First-principles data

AgGa [Pm-3m]
functional: DFT (r2SCAN)
lattice parameter along the a axis: 3.261 Å
density: 8.504 g/cm^3
average nearest-neighbor distance: 2.824 Å
experimental value: a = 3.171 Å (diffraction)

SnAu2SbBi2 [Cm], under 3 GPa
functional: DFT-PBEsol
lattice parameter along the a axis: 8.217 Å
lattice parameter b: 4.814 Å
unit cell dimension c: 8.340 Å
density: 11.28 g/cm^3
average nearest-neighbor distance: 2.865 Å
shortest Sn–neighbor distance in the first coordination shell: 2.825 Å